Within PET-OMAD-S (machine-learned potential), hexagonal RbScO2 (space group P63/mmc) (uniaxial strain ∥ [1-100]: +2%) is found to have a mean atomic volume of 14.5 A^3/atom. When unstrained RbScO2 (P63/mmc) is measured, the volume is 14.63 Å³/atom (diffraction).
Within DFT-PBEsol, Ta8Au (space group I4/mmm) is found to have an elastic stiffness constant C33 of 283.8 GPa, an elastic stiffness constant C44 of 89.76 GPa, a Poisson's ratio (Hill) of 0.341, a polycrystalline longitudinal sound velocity of 4.254 km s⁻¹, a shear sound speed (polycrystalline) of 2.089 km s⁻¹ and a Debye temperature from elastic wave velocities of 268.8 K.
Within MACE-MPA-0 (machine-learned potential), rhombohedral KNa2BiBr6 (space group R3) (+0.8% isotropic strain within the (0001) plane) is found to have an energy difference ΔE with respect to the unstrained lattice of 0.318 meV per atom and an average in-plane stress (tensile positive) of 0.180 GPa.
monoclinic In2GaAlAs3P (space group Cm) (-2% isotropic strain within the (001) plane) was studied in r²SCAN+SOC, where its energy difference ΔE with respect to the unstrained lattice equals 7.749 meV per atom and its average in-plane stress (tensile positive) equals -2.548 GPa.
Within DFT-r2SCAN, orthorhombic ScMoN3 (space group Ama2) is found to have an average electron effective mass of 1.00 m₀.
cubic SnGe5N8 (space group F-43m) (-0.8% isotropic strain within the (001) plane) was studied in DFT-r2SCAN, where its mean atomic volume equals 10.4 A^3/atom.
Within DFT-r2SCAN, tetragonal ScRh2NiB (space group P4/mmm) (-3% isotropic strain within the (110) plane) (remark: without LO-TO splitting) is found to have a highest-frequency Γ mode without LO–TO splitting of 717 cm-1.
Within DFT-HSE06, trigonal Sn5PbTe6 (space group P-31m) is found to have a mean atomic volume of 33.2 A^3/atom.
rhombohedral Cd2AlIn3O8 (space group R-3m) was studied in DFT-HSE06, where its polycrystalline shear modulus in the Voigt-Reuss-Hill approximation equals 57.91 GPa, its Young's modulus (Voigt–Reuss–Hill average) equals 154.4 GPa, its largest normal-mode wavenumber at the simulation cell's Brillouin-zone center equals 642.9 cm-1, its mixing energy relative to CdAl2O4 and CdIn2O4 in the Fd-3m structure equals 31.25 meV per atom, its Poisson's ratio (Hill) equals 0.333 and its polycrystalline longitudinal sound velocity equals 5.910 km s⁻¹.
tetragonal SrAg2Ga2 (space group I4/mmm) was studied in revTPSS, where its mean atomic volume equals 21.4 A^3/atom.
monoclinic TiSnPt2Se8 (space group P2/m) was studied in DFT-HSE06 (remark: doubtful: it includes the strain energy of another functional's geometry), where its E_form equals -0.62 eV atom⁻¹.
trigonal In4P3As (space group P3m1) was studied in GFN1-xTB (tight binding), where its polycrystalline shear modulus in the Voigt-Reuss-Hill approximation equals 22.14 GPa, its Young's modulus (Voigt–Reuss–Hill average) equals 59.53 GPa, its elastic stiffness constant C11 equals 94.88 GPa, its elastic stiffness constant C12 equals 49.90 GPa, its elastic stiffness constant C13 equals 41.72 GPa and its elastic stiffness constant C33 equals 118.1 GPa.
tetragonal MgZr2Rh (space group P4mm) was studied in rSCAN, where its D(E) averaged from about 0.2 eV below to about 0.2 eV above E_F equals 0.469 states/eV per atom and its mean magnitude of the group velocity on the Fermi surface equals 4.208 10⁵ m/s.
tetragonal HfZr3Au2 (space group P4mm) was studied in DFT-PBEsol, where its elastic stiffness constant C33 equals 167.1 GPa, its elastic stiffness constant C44 equals 73.61 GPa, its Poisson's ratio (Hill) equals 0.336, its polycrystalline longitudinal sound velocity equals 4.186 km s⁻¹, its shear sound speed (polycrystalline) equals 2.079 km s⁻¹ and its Debye temperature from elastic wave velocities equals 254.4 K.
Within GW (G0W0@r²SCAN), rhombohedral NaYSSe (space group R3m) is found to have a calculated VBM–CBM gap of 3.49 eV.
InScZnO4 (space group R3m) was studied in DFT (LDA) (remark: doubtful: it includes the strain energy of another functional's geometry), where its E_form equals -2.51 eV atom⁻¹.
orthorhombic Sc2S2Se (space group Immm) was studied in DFT (LDA), where its E_form equals -1.96 eV atom⁻¹.
orthorhombic Mg2Zn2STe3 (space group Pmm2) (uniaxial strain ∥ [100]: +2%) was studied in DFT (LDA), where its energy difference ΔE with respect to the unstrained lattice equals 1.828 meV per atom and its uniaxial tensile stress (negative in compression) equals 1.066 GPa.
Within DFT-HSE06, trigonal KCdTlCl6 (space group P312) is found to have a calculated VBM–CBM gap of 3.72 eV.
Within DFT-PBEsol, orthorhombic Mg3CdO4 (space group Cmmm) is found to have a Debye temperature from elastic wave velocities of 651.1 K.
Within DFT-HSE06, cubic Ba2ZrMnO6 (space group Fm-3m) (remark: not the ground state; without LO-TO splitting) is found to have a highest-frequency Γ mode without LO–TO splitting of 763 cm-1.
Cu2CdGeS2Se2 (space group Fmm2) (-3.6% biaxial strain in the (001) plane, other dimensions held) was studied in DFT (LDA), where its energy difference ΔE with respect to the unstrained lattice equals 32.25 meV per atom and its average in-plane stress (tensile positive) equals -7.545 GPa.
Within DFT-HSE06, tetragonal Si3C2Ge (space group I-4m2) is found to have an E_form of 0.19 eV atom⁻¹.
Within DFT-HSE06, trigonal CsRb2I3 (space group P-3m1) is found to have an E_form of -1.73 eV atom⁻¹.